First-principles data

Within PBE, hexagonal CaCuP(11-20) (P6<sub>3</sub>/mmc) (6.1 Å film) is found to have a computed electronic band gap of 0.5 eV. Experiment gives CaCuP (hexagonal, planar Cu-P sheets, P63/mmc) a band gap of 0.9 eV (film, optical transmission and reflection).
Within r²SCAN, trigonal ordered In<sub>0.5</sub>Al<sub>0.5</sub>P<sub>0.5</sub>As<sub>0.5</sub> (P3m1) is found to have a lattice parameter a of 4.081 angstrom and a c-axis length of 20.19 angstrom.
Within PBE, the (010) face of orthorhombic tantala (Ta<sub>2</sub>O<sub>5</sub>) (Pmmn) (6.5 Å film) is found to have a computed electronic band gap of 1.9 eV. Experiment gives bulk Ta2O5 (phase not stated) a band gap of 4.0 eV.
Within HSE06@PBE, a two-dimensional crystal of ordered GaSe<sub>0.5</sub>S<sub>0.5</sub> (remark: doubtful) is found to have an ionization energy of 6.3 eV.
Se-site P (P<sub>Se</sub>) (site 1 of 2) in tetragonal ordered K<sub>0.5</sub>Na<sub>0.5</sub>LiSe (P4mm) (under +1% of biaxial strain in the (001) plane, 12.5% P) was studied in PBE, where its total spin moment per cell equals 1 Bohr magnetons and its largest atomic spin magnetic moment equals 0.402 Bohr magnetons.
Within PBEsol, a neutral missing In atom (v<sub>In</sub>) in hexagonal ordered InGa<sub>0.5</sub>Al<sub>0.5</sub>O<sub>3</sub> (P-6m2) (30-atom cell, from the pure elements) is found to have an energy of formation of 9.0 eV.
Al-site Ge (Ge<sub>Al</sub>) in wurtzite aluminum nitride (1 in 18) was studied in PBEsol (remark: doubtful: the cell isn't fully relaxed), where its total spin moment per cell equals 0.926 Bohr magnetons and its largest atomic spin magnetic moment equals 0.126 Bohr magnetons.
Within HSE06@PBE, wurtzite cadmium selenide(10-10) (P6<sub>3</sub>mc) (7.5 Å film) is found to have an ionization energy of 6.2 eV. Measurements on CdSe (P63mc) find an ionisation energy of 6.62 eV (photoemission).
trigonal CaAl<sub>2</sub>Ge<sub>2</sub>(11-20) (P-3m1) (6.3 Å film) was studied in PBE, where its average nearest-neighbor distance equals 2.644 angstrom, its slab thickness d between the centres of the outermost atoms equals 4.711 angstrom and its minimum interatomic distance equals 2.527 angstrom.
trigonal ordered In<sub>0.5</sub>Al<sub>0.5</sub>Sb<sub>0.5</sub>As<sub>0.5</sub> (P3m1) was studied in PBEsol (remark: doubtful: it includes the strain energy of another functional's geometry), where its formation energy equals -0.2 eV atom⁻¹.
Within r²SCAN, tetragonal ordered Ge<sub>0.5</sub>Si<sub>0.5</sub>O<sub>2</sub> (I-4) is found to have a formation energy of -2.4 eV atom⁻¹.
Cs2PtF6 (Fm-3m) was studied in r²SCAN, where its lattice parameter a equals 9.033 angstrom, its crystal density equals 5.181 g/cc, its average nearest-neighbor distance equals 2.228 angstrom and its average F nearest-neighbor distance equals 1.948 angstrom. Experimentally, it has a = 9.055 Å (X-ray powder diffraction).
A two-dimensional crystal of rhombohedral PbTl<sub>2</sub>GeTe<sub>2</sub> (R3m) (1 layer) was studied in PET-OMat-S (machine-learned potential) (remark: doubtful: it includes the strain energy of another functional's geometry), where its formation energy equals 0.0 eV atom⁻¹.
Within HSE06, polar orthorhombic zirconium dioxide(100) (5.3 Å film) (remark: doubtful: the cells may differ in a second way, such as a distortion that only some of them made, so their differences needn't come from the stated change) is found to have a computed direct band gap of 5.253 eV. Experimentally, bulk ZrO2 (monoclinic, P21/c) has a smallest direct gap of 5.3 eV (electron energy loss spectroscopy).
Within HSE03, rhombohedral ordered Ge<sub>1.5</sub>Sn<sub>0.5</sub>SiN<sub>4</sub> (R-3m) (remark: doubtful: it includes the strain energy of another functional's geometry) is found to have an energy relative to the composition-weighted average of Ge<sub>3</sub>Si<sub>3</sub>N<sub>8</sub> and Ge<sub>3</sub>Sn<sub>3</sub>N<sub>8</sub> in their R-3m forms of 83.01 meV atom⁻¹.
Within PBEsol, Ca3Hg3As2P (P-62m) is found to have a D(E) averaged from about 0.4 eV below to about 0.4 eV above E<sub>F</sub> of 0.374 states/eV per atom.
Within PBEsol, tetragonal AuCuIn<sub>4</sub> (I422) is found to have a formation energy of -0.1 eV atom⁻¹.
Within PBE, rhombohedral ordered In<sub>0.6</sub>Ga<sub>0.4</sub>P<sub>0.8</sub>As<sub>0.2</sub> (R3m) (remark: without LO-TO splitting) is found to have a highest phonon wavenumber at q = 0 (without LO–TO splitting) of 351 cm^-1.
orthorhombic CaZrSi<sub>2</sub>(010) (Amm2) (10.2 Å film) was studied in PBEsol, where its E<sub>vac</sub> − E<sub>F</sub> equals 3.6 eV.
Within SCAN, orthorhombic TiCu<sub>6</sub>Al (Pmm2) is found to have a D(E) averaged from about 0.4 eV below to about 0.4 eV above E<sub>F</sub> of 0.422 states/eV per atom.
P substituting for S (site 3 of 3) in SnSSe (P3m1) (1 in 12) was studied in PBE+D3(BJ), where its substitution energy equals 2.0 eV.
Within PBEsol, Ti-site Mn (Mn<sub>Ti</sub>) in tetragonal BaTi<sub>2</sub>As<sub>2</sub>O (P4/mmm) (1 in 8) is found to have a substitution energy of 2.1 eV.
Within PBEsol, rhombohedral RhCo(10-10) (R-3m) (4.6 Å film) is found to have a computed electronic band gap of 0.0 eV.
Within PBE, the (001) surface of galena (PbS) (Fm-3m) (18.1 Å film) is found to have a surface energy γ of 0.2 J/m².